1. Pb5Sn5S6Te4 (space group Cm), (100) biaxial strain, ε = -1.2%: PET-OMAD-S (machine-learned potential) volume 27.3 Å³ per atom
2. CsNiCl3 (space group P63/mmc), +2.4% strain applied along the [0001] axis: vdW-DF-cx calculated band gap 0.97 eV [observed: unstrained CsNiCl3 (P63/mmc): optical gap 3.51 eV (powder, diffuse reflectance)]
3. PtPb (space group P63/mmc): LAK volume 24.3 Å³ per atom [observed: volume 21.49 Å³/atom (diffraction)]
4. CrNi6Al (space group P4/mmm): MACE-MPA-0 (machine-learned potential) bulk modulus 184 GPa
5. Ti3Pt (space group Pm-3n), uniaxially strained by +3% along [111], zero transverse strain: DFT-LDA density of states within about 0.2 eV of the Fermi level 1.290 states/eV per atom
6. alpha-ThSi2-type LaSi2: r²SCAN density of states within about 0.2 eV of the Fermi level 0.427 states/eV per atom
7. Cs2S (space group P63/mmc): PBEsol+D3(BJ) calculated smallest direct gap 2.447 eV
8. GaP (space group P63/mmc), at 3 GPa: rev-vdW-DF2 (remark: doubtful) lattice constant c 6.646 Å
9. WMoSe4, ultrathin sheet: GGA-PBE electron affinity 3.77 eV
10. Ba2TiSnO6 (space group P4mm): DFT-LDA energy of formation -3.07 eV per atom
11. Mn3SnC (space group Pm-3m): GGA-PBEsol density of states within about 0.2 eV of the Fermi level 0.822 states/eV per atom, spin polarisation near the Fermi level -34.84 %, largest spin moment on one atom 1.092 μB [observed: ordered moment 2.5 μB (cubic antiperovskite, for Mn, 6 K, neutron powder diffraction)]
12. α-MnS (space group Fm-3m): GGA-PBE (remark: not the ground state) density of states within about 0.2 eV of the Fermi level 0.532 states/eV per atom, mean Fermi velocity 5.587 10⁵ m/s, spin polarisation near the Fermi level -8.33 %, shear modulus (Hill average) 40.12 GPa, Young's modulus (Hill average) 96.51 GPa, elastic constant C11 114.0 GPa [observed: C11 143 GPa (NaCl structure)]
13. Ta2SiGe (space group Pmmm), at 6 GPa: WC density of states within about 0.2 eV of the Fermi level 0.422 states/eV per atom, mean Fermi velocity 7.890 10⁵ m/s
14. CaGa (space group Cmcm): DFT-LDA (remark: doubtful) mean Fermi velocity 4.944 10⁵ m/s
15. IrRu2NiAl4 (space group Pmm2): GGA-PBEsol density 9.021 g/cm³, mean distance to the nearest neighbour 2.525 Å, lattice constant a 3.004 Å, lattice constant b 4.138 Å, lattice constant c 8.307 Å, mean distance from the Ru site to its 14 nearest neighbours 2.735 Å
16. TiVCSi (space group R3m): MACE-MPA-0 (machine-learned potential) (remark: without LO-TO splitting) top optical phonon 521 cm⁻¹
17. GeBiSbS4, ultrathin sheet, +2% in-plane uniaxial strain perpendicular to the shortest lattice vector: vdW-DF energy relative to the unstrained cell 1.773 meV/atom, uniaxial stress, positive in tension 1.419 N/m
18. ZrGeO4 (space group P321), at 0.5 GPa: r²SCAN volume 21.2 Å³ per atom [observed: ZrGeO4 (I41/a) at ambient pressure: volume 10.41 Å³/atom (diffraction)]
19. NbS2 (space group P-3m1), +2% biaxial strain in the (0001) plane: r2SCAN+rVV10 density of states within about 0.2 eV of the Fermi level 0.670 states/eV per atom, mean Fermi velocity 4.228 10⁵ m/s, energy relative to the unstrained cell 8.915 meV/atom, mean in-plane stress, positive in tension 3.671 GPa
20. hexagonal-diamond Ge: vdW-DF-cx bulk modulus 62 GPa [observed: Ge (diamond structure, Fd-3m): bulk modulus 77 GPa (single crystal)]
21. Al4P3As (space group Amm2), +2.4% strain applied along the [010] axis: r²SCAN (remark: doubtful) mean electron mass 0.33 electron masses
22. BaCaHf2O6 (space group Pm): LAK calculated smallest direct gap 4.693 eV
23. defect chalcopyrite CdAl2S4, (110) biaxial strain, ε = +2%: HSE06@PBE calculated smallest direct gap 3.839 eV [observed: unstrained CdAl2S4 (tetragonal, I-4): band gap 4.2 eV (approximate)]
24. Ga2PAs (space group Cmm2), -1% strain applied along the [100] axis: GGA-PBEsol mean electron mass 0.07 electron masses
25. InAlO3 (space group R32), (0001) biaxial strain, ε = -0.5%: PBE+D3(BJ) (remark: doubtful) hole mass (harmonic mean over directions) 1.683 m_e
26. LiInSe2 (space group Pna21): r2SCAN+rVV10 calculated smallest direct gap 2.158 eV [observed: band gap 2.86 eV (orthorhombic, direct)]
27. ScAlN2 (space group Pna21): MACE-MPA-0 (machine-learned potential) energy relative to the C2/m structure -65.83 meV/atom
28. SnSi5C6 (space group Cm), -2% biaxial strain in the (001) plane: HSE06@PBE calculated band gap 2.18 eV
29. Cs2CuAsF6 (space group P4/mmm): SevenNet-0 (machine-learned potential) energy of formation -2.12 eV per atom
30. Sr2SnZrO6 (space group Pmm2), at 4 GPa: GGA-PBEsol volume 13.5 Å³ per atom
31. Mg2HfSiO6 (space group R3): GGA-PBEsol (remark: doubtful) hole mass (harmonic mean over directions) 2.742 m_e
32. C2Si (space group P3m1): GGA-PBEsol elastic constant C33 684.9 GPa, elastic constant C44 192.8 GPa, Poisson's ratio (Hill average) 0.175, Vickers hardness (empirical estimate) 31.18 GPa, longitudinal speed of sound in a polycrystal 12.72 km/s, transverse speed of sound in a polycrystal 7.985 km/s